Within r2SCAN+rVV10, a sheet of MnCo2Se6 (C2/m) (1 layer) is found to have a calculated band gap of 0.00 eV.
Ga_Ge in α-cristobalite GeO2 (substituted fraction x = 1/8) was studied in PBEsol+D3(BJ), where its net spin moment of the cell equals 1 μB and its largest spin moment on one atom equals 0.166 μB.
Within HISS, P_N in LiBeN (P21/c) (substituted fraction x = 1/16) is found to have a calculated widest gap near the Fermi level of 3.910 eV and a calculated gap between filled and empty levels of 3.910 eV.
Within SOGGA, NiSe2 (I41/amd) is found to have a density of states within about 0.4 eV of the Fermi level of 0.534 states/eV per atom.
HgZn2Te3 (Cc) was studied in MACE-MPA-0 (machine-learned potential) (remark: without LO-TO splitting), where its highest zone-center phonon frequency equals 165 cm-1.
Ba3Nb2TiO9 (P-3m1) was studied in r²SCAN, where its density equals 6.494 g/cm³, its mean distance to the nearest neighbour equals 2.197 Å, its lattice constant a equals 5.752 Å, its lattice constant c equals 7.048 Å and its mean distance from Nb to its 6 nearest neighbours equals 2.037 Å.
Within SOGGA11-X, P_O (site 2 of 2) in TlC4O2F2 (P-1) (with 12.5% phosphorus) (remark: doubtful) is found to have a calculated widest gap near the Fermi level of 2.522 eV.
Within GGA-PBEsol, a neutral Ru vacancy (site 1 of 4) in TaNbRu4Rh2 (Pmm2) (32-atom cell) is found to have a density of states within about 0.4 eV of the Fermi level of 0.966 states/eV per atom.
Cd_Ag in AgCrP2S6 (P2/c) (substituted fraction x = 1/4) was studied in HSE (remark: not the ground state), where its calculated widest gap near the Fermi level equals 1.787 eV, its calculated gap between filled and empty levels equals 0.000 eV, its net spin moment of the cell equals 11 μB and its largest spin moment on one atom equals 2.862 μB. Experimentally, undoped AgCrP2S6 (P2/c) has an optical gap of 1.32 eV (300 K, absorption onset from transmission and reflection).
Within rVV10, Ca2CdI6 (P-31m) is found to have a lowest optical phonon at the zone centre (negative if imaginary) of 36.03 cm⁻¹.
the Cu2SnS3(110) surface (Cmc21) (film 11.4 angstroms in thickness) was studied in LDA, where its electron affinity equals 5.00 eV.
Within LDA, alpha-TiCl3 is found to have a density of states within about 0.2 eV of the Fermi level of 0.660 states/eV per atom, a spin polarisation near the Fermi level of 98.69 % and a largest spin moment on one atom of 0.900 μB.
A slab cut parallel to the (001) plane of TaNb11 (~15 Å thick, outermost Nb replaced by W) was studied in GGA-PBEsol, where its density of states within about 0.2 eV of the Fermi level equals 1.477 states/eV per atom.
Within TM, the (110) surface of Ta4Rh5In (P4/mmm) (8.1 Å film) is found to have a calculated band gap of 0.00 eV.
AlB3P4 (R3m) was studied in r2SCANh (remark: doubtful), where its calculated widest gap near the Fermi level equals 0.641 eV and its calculated gap between filled and empty levels equals 0.641 eV.
HfGeO4 (I41/amd) was studied in SevenNet-l3i5 (machine-learned potential), where its formation energy equals -2.60 eV/atom.
Within rVV10, Ta_V in CdI2-type VTe2 (substituted fraction x = 1/9) is found to have a density of states within about 0.4 eV of the Fermi level of 0.821 states/eV per atom, a spin polarisation near the Fermi level of 51.58 % and a largest spin moment on one atom of 1.403 μB.
Within GGA-PBEsol, the Mn2FeCo(11-20) surface (R3m) (film 4.9 angstroms in thickness) (remark: doubtful) is found to have a largest spin moment on one atom of 2.845 μB.
Bi2Sb4SeTe8 (Cm) was studied in rev-vdW-DF2, where its calculated band gap equals 0.17 eV.
Within GGA-PBEsol, Hf substituting for Sc in ScIn2N3 (P-3m1) (1 in 4) is found to have a substitution energy of 1.00 eV.
the PbSnS2(100) surface (Pmmn) (film 4.1 angstroms in thickness) was studied in vdW-DF-cx (remark: doubtful: it includes the strain energy of another functional's geometry), where its surface energy equals 0.32 J/m2.
Within GGA-PBEsol, a neutral Pb vacancy in Zr2PbC (P63/mmc) (32-atom cell) is found to have a density of states within about 0.4 eV of the Fermi level of 0.466 states/eV per atom.
Ni substituting for Zn in Hf4ZnInN2 (P-6m2) (1 in 4) was studied in MACE-MPA-0 (machine-learned potential), where its substitution energy equals 0.25 eV.
Within HSE, the (100) surface of HfIr8 (I4/mmm) (8.2 Å film) is found to have a density of states within about 0.2 eV of the Fermi level of 0.924 states/eV per atom.
Within HSE, V_Se⁰ (next to 3 Ag, 1 As and 2 Sn) in Ag2SnAsSe4 (P1) (32-atom host supercell, chemical potentials taken from the elemental phases) (remark: doubtful: it includes the strain energy of another functional's geometry) is found to have a formation energy of 0.20 eV.
Within EAM (force field), Pd (Cmcm) is found to have a volume of 14.8 Å³/atom. Experimentally, Pd (Fm-3m) has a volume of 14.75 Å³/atom (diffraction).
Within r²SCAN, Al_Sn (next to 4 Ag and 8 Cu) in Ag3Cu3Sn2 (P4mm) (substituted fraction x = 1/8) is found to have a density of states within about 0.4 eV of the Fermi level of 0.256 states/eV per atom.
Within mBEEF, the BaMnPF(100) surface (P4/nmm) (film 7.9 angstroms in thickness) is found to have a density of states within about 0.2 eV of the Fermi level of 0.388 states/eV per atom, a spin polarisation near the Fermi level of -28.71 % and a largest spin moment on one atom of 3.760 μB.
Within PET-OMat-S (machine-learned potential), Hf6Fe2CoN6 (Fmmm) is found to have a formation energy of -1.42 eV/atom.
CoNiAg14 (Cmmm) was studied in GGA-PBEsol, where its mean distance from Co to its 12 nearest neighbours equals 2.789 Å.
Within r2SCAN+D4, rock-salt InP (Fm-3m) is found to have a density of states within about 0.4 eV of the Fermi level of 0.461 states/eV per atom.
the Pd3In(311) surface (Pm-3m) (film 3.6 angstroms in thickness) was studied in r2SCAN+SOC, where its work function equals 4.60 eV.